First-principles data

Within PBE+D3(BJ), trigonal WMoSe₂Te₂ [P3m1] (uniaxial [1-100] strain of -0.8%) (remark: without LO-TO splitting) is found to have a highest optical phonon frequency at Γ of 321 cm⁻¹.
trigonal Ga₂SbB₃N₆ [P3m1] was studied in PET-MAD-S 1.6 (machine-learned potential), where its formation energy per atom equals -0.25 eV per atom.
Within PBE0, AlCl3 [C2/m] (+1% uniaxial strain along [010], other dimensions held) is found to have a calculated direct band gap of 7.409 eV.
monoclinic Ge₃Si [C2/m] was studied in GFN1-xTB (tight binding), where its mean atomic volume equals 23.7 Å³ per atom.
Within DFT-LDA, tetragonal RuNiAl₂ [P4mm] is found to have a calculated bandgap energy of 0.00 eV.
rhombohedral In₂Ga₃N₅ [R3m] (sheared by +4.5% between the [1-100] and [11-20] axes) was studied in GGA-PBEsol, where its elastic strain energy equals 7.118 meV per atom and its shear stress σs equals 3.868 GPa.
cubic Li₂PdAl [F-43m] was studied in vdW-DF, where its D(E) averaged from about 0.2 eV below to about 0.2 eV above EF equals 0.384 states/eV per atom and its ⟨vF⟩ equals 8.322 10⁵ m/s.
Within WC, tetragonal Sr₂ScNbO₆ [I4/m] is found to have a mean atomic volume of 13.0 Å³ per atom.
cubic Na₂Cd₃Te₄ [P-43m] (under 1 GPa) was studied in GGA-PBEsol, where its mean atomic volume equals 32.5 Å³ per atom.
tetragonal ScSi₂NbO₈ [I-4m2] was studied in GGA-PBEsol, where its average electron effective mass equals 1.88 mₑ.
In experiments on unstrained SnS2 (hexagonal, P-3m1), the density is 4.51 g/cm³. In experiments on unstrained SnS2 (trigonal layered, P-3m1), a = 3.646, c = 5.893 Å (single crystal, single-crystal XRD). Within PBE+D3(BJ), berndtite (SnS₂) [P-3m1] ((0001)-plane biaxial strain: -1.6%) is found to have a lattice parameter along the a axis of 3.609 angstrom, a cell length c of 5.877 angstrom, a density of 4.581 g/cm3, a mean nearest-neighbour distance of 2.566 angstrom, a shortest Sn–neighbor distance in the first coordination shell of 2.566 angstrom and a d_max from Sn to its first coordination shell of 2.566 angstrom.
Within Stillinger-Weber (force field), a two-dimensional crystal of WMoTe₄ (+0.5% in-plane biaxial strain) is found to have an elastic strain energy of 0.571 meV per atom and a mean in-plane stress (σxx + σyy)/2 (negative in compression) of 0.503 N/m.
monoclinic HfTi₇Si₇Ge [Pm] was studied in r²SCAN, where its mean atomic volume equals 15.2 Å³ per atom.
trigonal Si₈C₇Ge [P3m1] was studied in rev-vdW-DF2, where its lattice parameter along the a axis equals 3.067 angstrom, its cell length c equals 23.42 angstrom, its density equals 3.320 g/cm3 and its mean nearest-neighbour distance equals 1.923 angstrom.
MgCd4ZnS6 [P3m1] was studied in GGA-PBEsol, where its K0 equals 63 GPa.
Within PET-OMat-S (machine-learned potential), cubic Pt₂AgCu [Fm-3m] (remark: without LO-TO splitting) is found to have a highest optical phonon frequency at Γ of 186 cm⁻¹.
orthorhombic HfVTi₂O₈ [Cmmm] was studied in GGA-PBEsol (remark: doubtful), where its D(E) averaged from about 0.4 eV below to about 0.4 eV above EF equals 0.275 states/eV per atom and its spin polarisation near the Fermi level equals 90.32 %.
In experiments on unstrained CdCl2 (R-3m), the band gap is 6.4 eV (single crystal, near-normal-incidence reflectance). rhombohedral CdCl₂ [R-3m] (uniaxial [1-100] strain of -1.5%) was studied in rev-vdW-DF2, where its calculated direct band gap equals 3.474 eV.
Within rSCAN, CoAuCu [P3m1] (at 10 GPa) is found to have a D(E) averaged from about 0.2 eV below to about 0.2 eV above EF of 0.575 states/eV per atom and a maximum spin magnetic moment on a single atom of 1.962 Bohr magnetons.
Ga3Al2Sb5 [R3m] was studied in r²SCAN, where its mean atomic volume equals 29.1 Å³ per atom.
rhombohedral MgCdSn₂O₆ [R3] ((0001)-plane biaxial strain: +0.5%) was studied in GGA-PBEsol, where its calculated direct band gap equals 1.765 eV.
Within PET-MAD-S 1.6 (machine-learned potential), orthorhombic TaNb₄N₅ [Amm2] ((001)-plane biaxial strain: +0.8%) is found to have an elastic strain energy of 2.676 meV per atom and a ⟨σ∥⟩ (tension positive) of 4.925 GPa.
rhombohedral NaKNb₂O₆ [R3] was studied in WC (remark: doubtful), where its harmonic average of the effective mass of holes over crystal directions equals 1.548 mₑ.
Experimentally, ScN (Fm-3m) has a static permittivity of 29.5 (film, spectroscopic ellipsometry). zinc-blende ScN was studied in GGA-PBEsol, where its εs equals 13.2.